{"compound": "cubic ordered PbTe0.75S0.25", "space_group": "Pm-3m, No. 221", "method": "r2SCAN", "atomic volume [A^3/atom]": 33}
{"compound": "monoclinic zinc tungstate (ZnWO4)", "space_group": "C2/c, No. 15", "method": "rVV10", "heat of formation [eV atom⁻¹]": -2.1, "measured": "ZnWO4 (P2/c): formation enthalpy = -1231 kJ/mol, or -2.126 eV/atom (298 K, Kubaschewski's thermochemical tables)"}
{"compound": "In4NAs3", "space_group": "R3m", "system": "(11-20) surface, 10.2 Å film", "method": "r2SCAN", "EA [eV]": 4.6}
{"compound": "rhombohedral lithium selenogallate (LiGaSe2)", "space_group": "R3m, No. 160", "system": "neutral Ga vacancy, 28-atom cell, μi = μi(pure element)", "method": "PBE", "energy of formation [eV]": 3.2}
{"compound": "2H-TaS2", "space_group": "P63/mmc", "system": "sheet, 2 layers", "method": "PBE+D3(BJ)", "N(E) within ~0.2 eV of EF [states/eV per atom]": 0.744}
{"compound": "wurtzite tin carbide(11-20) surface", "system": "10.7-Å-thick slab passivated with hydrogen", "method": "PBEsol", "IP [eV]": 4.5}
{"compound": "orthorhombic ordered Ge0.25Si0.75", "space_group": "Cmcm, No. 63", "system": "neutral antisite Si on the Ge sublattice, supercell size: 32 atoms", "method": "LDA", "calculated max. energy gap near EF [eV]": 0.394, "calculated energy of the lowest unoccupied state relative to the highest occupied state [eV]": 0.394}
{"compound": "monoclinic ordered InP0.25Sb0.5As0.25", "space_group": "Pm, No. 6", "method": "PET-OMat-S (machine-learned potential)", "bulk modulus B [GPa]": 44}